First-principles data

Mg8CdBe7Te16 (space group #82) by HSEsol → volume 28 Å³ per atom
Ca2Hf7O16 (space group R-3) by r2SCAN+rVV10 → volume 12 Å³ per atom [measured: volume = 12.21 Å³/atom (diffraction)]
Nb5Pt (space group #65) by r²SCAN → volume 17 Å³ per atom
ScSiSe3 (space group #162) by r²SCAN → volume 26 Å³ per atom
HoHfGe (space group #129) by DFT-LDA → volume 21 Å³ per atom
Ta27N (space group #139), spin-restricted by r²SCAN → volume 18 Å³ per atom
α-TeO2 (space group P41212) by r²SCAN → volume 15 Å³ per atom [measured: volume = 14.70 Å³/atom (diffraction)]
olivine Cd2GeO4 by r²SCAN → volume 14 Å³ per atom [measured: volume = 13.54 Å³/atom (diffraction)]